Computed values

- NiSc in No. 221: rSCAN volume per atom 16 Å3/atom [experimental value: volume = 15.94 Å³/atom (diffraction)]
- rutile (TiO2), +0.75% biaxial strain in the (100) plane: hybrid DFT (HSE06) calculated E_gap 3.3 eV [experimental value: unstrained TiO2 (rutile, P42/mnm): band gap = 3.03 eV (bulk)]
- NaLiSe2 in No. 156, P3m1 order with 25% unlike pairs: DFT (PBEsol) E_form -0.8 eV/atom
- InTe, sheet, +2% biaxial strain in its plane: DFT (PBE) average nearest-neighbour interatomic distance 2.866 angstrom, z_max − z_min of the atomic positions 5.514 angstrom, shortest Te–neighbor distance in the first coordination shell 2.906 angstrom, maximum first-shell bond length around tellurium 2.906 angstrom
- MnPdGe in No. 189, spins ferromagnetic: DFT (PBE) volume per atom 15 Å3/atom [experimental value: MnPdGe (P-62m): volume = 15.17 Å³/atom (diffraction)]
- In2Mn2O7 in Fd-3m: PBE+U lattice parameter along the a axis 9.877 angstrom [experimental value: a = 9.717 Å]
- PtFe in No. 221: DFT (PBE) (remark: not the ground state) E_form -0.1 eV/atom [experimental value: PtFe (P4/mmm): formation enthalpy = -45.9 kJ/mol (give or take 0.02)]
- In2GaAlS5O in Cm, -2.4% uniaxial strain along [010]: optB88-vdW (remark: doubtful) directionally averaged hole effective mass (harmonic mean) 1.175 m_e
- AlBSb2 in No. 51: WC calculated E_gap 0.0 eV
- In2GaAl3P2N4 in P1, +2.4% biaxial strain in the (001) plane: DFT (PBEsol) calculated minimum direct band gap 1.049 eV
- CoNiAs2 in No. 164, -2.4% uniaxial strain along [11-20], other dimensions held: PET-MAD-S 1.6 (machine-learned potential) ΔE vs. the undeformed cell 6.042 meV/atom, applied uniaxial stress (σ > 0 for tension) -5.850 GPa
- cubic Rb3Bi in Fm-3m, +0.75% uniaxial strain along [111]: DFT (PBE) ΔE vs. the undeformed cell 0.165 meV/atom, applied uniaxial stress (σ > 0 for tension) 0.148 GPa